Calculated properties

Calculations on CsTlClI (space group No. 99) with PBEsol yield an average volume per atom of 44.3 Å³/atom. With PBE, we obtain for In2AlAsSb2 (space group No. 156) an average volume per atom of 31.8 Å³/atom. With rev-vdW-DF2, we obtain for Cr2SbBr2I (space group No. 25) an average volume per atom of 26.5 Å³/atom. Calculations on vacancy-ordered double perovskite Cs2TeCl6 with PBE yield an average volume per atom of 35.4 Å³/atom. In experiments on it, the volume is 31.65 Å³/atom (diffraction). With PBEsol, we obtain for MoPtNi (space group No. 44) an average volume per atom of 13.5 Å³/atom. Calculations on Li4Cu2AgAl (space group No. 166) with PET-OMat-S (machine-learned potential) yield an average volume per atom of 14.0 Å³/atom. Calculations on Ge9SnSi2 (space group No. 8) with r2SCAN yield an average volume per atom of 23.2 Å³/atom. Calculations on alpha-quartz SiO2 (space group P3221) with r2SCAN yield an average volume per atom of 12.6 Å³/atom. Measurements on it find a volume of 12.55 Å³/atom (diffraction).